In experiments on Si (Ia-3), the Debye temperature is 517 K (polycrystal, calorimetric, low-temperature heat capacity). In experiments on Si (Fd-3m), the transverse speed of sound is 5.34 km/s.
Q: What does PET-MAD-S 1.6 (machine-learned potential) give for elemental silicon-III?
A: The transverse sound velocity vt of the polycrystalline aggregate is 5.034 km/s and the elastic Debye temperature θD is 627.2 K.